Computed values

Within revPBE, NdRh3C [#221] (under biaxial strain of +1.5% in the (001) plane, other dimensions fixed) (remark: doubtful) is found to have a near-Fermi-level density of states (DOS, window half-width ≈ 0.2 eV) of 0.186 states/eV per atom.

LaYAl2O6 [#123] ((001) in-plane biaxial strain of +3%) was studied in HSEsol, where its calculated VBM–CBM gap equals 4.0 eV.

Within rev-vdW-DF2, H12CuSnN2O6 [#2] is found to have a max. atomic spin moment ms of 0.577 μB.

Within BLYP, Mn4Co4CN [#123] (under 1.5 GPa) is found to have a total density of states (TDOS) at EF of 1.019 states/eV per atom, a spin polarization near the Fermi level of -34.84 % and a max. atomic spin moment ms of 2.172 μB.

Within WC, SnSi3O8 [#10] is found to have a calculated VBM–CBM gap of 2.7 eV.

Within DFT-PBE, Ru2IrCo [P3m1] (-1% biaxial strain in the (0001) plane) is found to have a near-Fermi-level density of states (DOS, window half-width ≈ 0.4 eV) of 1.013 states/eV per atom, a spin polarization near the Fermi level of -6.45 %, a max. atomic spin moment ms of 1.779 μB, a ΔE vs. the undeformed cell of 5.315 meV atom⁻¹ and a mean in-plane normal stress in the tension-positive convention of -6.518 GPa.

Within GFN1-xTB (tight binding), GaAl6NAs6 [#8] is found to have a shear modulus (VRH average) of 29.47 GPa, a VRH Young's modulus of 76.99 GPa, a ν_VRH of 0.306, a longitudinal wave velocity of the polycrystalline aggregate of 5.074 km s⁻¹, a shear sound speed (polycrystalline) of 2.683 km s⁻¹ and a θD from elastic constants of 328.2 K.

Within PW91, a freestanding sheet of Mo3S4Se2 (remark: doubtful) is found to have a CBM depth below vacuum of 4.4 eV.

TaNbBi2 [#44] was studied in DFT-PBEsol, where its bulk elastic modulus equals 125 GPa.

AgGaSe2 [#156] was studied in DFT-PBE, where its near-Fermi-level density of states (DOS, window half-width ≈ 0.2 eV) equals 0.257 states/eV per atom.

KNaH2Te2 [#6] was studied in DFT-PBE, where its volume equals 29 Å³/atom.

InScAl2O6 [#14] ((001) in-plane biaxial strain of +0.5%) was studied in DFT-PBE, where its ΔE vs. the undeformed cell equals 0.421 meV atom⁻¹ and its mean in-plane normal stress in the tension-positive convention equals 1.198 GPa.

CaF2-type CoSi2 (uniaxial [111] strain of +1%, laterally clamped) was studied in DFT-r2SCAN (remark: without LO-TO splitting), where its highest phonon wavenumber at q = 0 (without LO–TO splitting) equals 343 cm-1.

Within DFT-PBE, VW2MoSi8 [P4/mmm] is found to have a near-Fermi-level density of states (DOS, window half-width ≈ 0.4 eV) of 0.230 states/eV per atom.

Within r2SCAN+D3(BJ)-ATM, Ga2NP [#156] is found to have a near-Fermi-level density of states (DOS, window half-width ≈ 0.2 eV) of 0.175 states/eV per atom.

Within DFT-r2SCAN, MgGe2ZrO5 [P3m1] is found to have a hole effective mass (harmonic mean over directions) of 4.294 m₀.

Measurements on LaTaO4 (P21/c) find a highest zone-centre phonon of 832 cm⁻¹ (polycrystal, 97.5% dense, infrared reflectivity fit). Within DFT-r2SCAN, LaTaO4 [#13] (remark: without LO-TO splitting) is found to have a highest phonon wavenumber at q = 0 (without LO–TO splitting) of 793 cm-1.

Within PET-MAD-S 1.6 (machine-learned potential), GeSb2SeTe3 [#160] is found to have a lowest optical-branch frequency at the BZ center (negative for an imaginary mode) of -48.79 cm-1.

Within DFT (LDA), CaVAsO6 [#8] ((001) in-plane biaxial strain of +0.5%) (remark: doubtful) is found to have a hole effective mass (harmonic mean over directions) of 6.450 m₀.

Experimentally, Bi2Se3 (R-3m) has a volume of 28.38 Å³/atom (diffraction). Within PBE+D3(BJ), alpha-Bi2Se3 is found to have a volume of 28 Å³/atom.

Within r2SCAN+D3(BJ)-ATM, SnSi5C6 [P3m1] is found to have a volume of 11 Å³/atom.

ScGa2Al2N5 [P1] was studied in DFT-PBEsol (remark: doubtful: it includes the strain energy of another functional's geometry), where its enthalpy of formation equals -1.0 eV/atom.

YNi2B2C [#139] was studied in DFT-r2SCAN, where its volume equals 11 Å³/atom.

Within DFT-PBE, TiZrCrN3 [I4mm] is found to have a calculated VBM–CBM gap of 0.0 eV.

Within DFT-PBE, a freestanding sheet of Sn2STe (isotropic in-plane strain of +2%) is found to have a calculated Eg^dir of 0.780 eV.

MgCd4S3Se2 [#8] (in the MgPb4S3Se2 lattice) was studied in DFT-PBE, where its calculated VBM–CBM gap equals 0.9 eV.

Within MACE-MPA-0+D3(BJ) (machine-learned potential), Cd3BeS2Se2 [Cmm2] is found to have a lowest optical-branch frequency at the BZ center (negative for an imaginary mode) of 40.86 cm-1.

Within DFT-HSE06, SbNbS4 [#65] is found to have a calculated VBM–CBM gap of 0.0 eV.

In the lab, unstrained TaN (P-6m2) shows a volume of 10.78 Å³/atom (diffraction). θ-TaN [P-6m2] (-1.5% biaxial strain in the (0001) plane) was studied in DFT (LDA), where its volume equals 10 Å³/atom.

Within PET-OMat-S (machine-learned potential), rocksalt TbN ([111] axis strained uniaxially by -0.8%) is found to have a ΔE vs. the undeformed cell of 0.837 meV atom⁻¹ and an applied uniaxial stress (σ > 0 for tension) of -2.236 GPa.

Within EAM (force field), MgAg2 [#63] is found to have a volume of 19 Å³/atom.

CsNaTa2O6 [P4/mmm] was studied in DFT-PBE, where its volume equals 13 Å³/atom.